Calculated properties

Measurements on CsCu2Br3 (Cmcm) find an optical gap of 3.89 eV (powder, photoluminescence excitation peak at room temperature). We ran HSE03 on CsCu2Br3 [Cmcm] and found that its computed minimum direct band gap is 2.811 eV.

We ran HSE06@PBE on monoclinic zirconium(IV) chloride [#13] (-2.4% uniaxial strain parallel to [100]) and found that its computed minimum direct band gap is 5.245 eV.

When a 2D sheet of FIPb (under an in-plane biaxial strain of -0.75%) is calculated with HSE, the computed minimum direct band gap is 3.715 eV.

We ran HSE06@PBE on a sheet of Ga2TeSe (+1% uniaxial strain in its plane, at right angles to a shortest lattice vector) and found that its computed minimum direct band gap is 1.888 eV.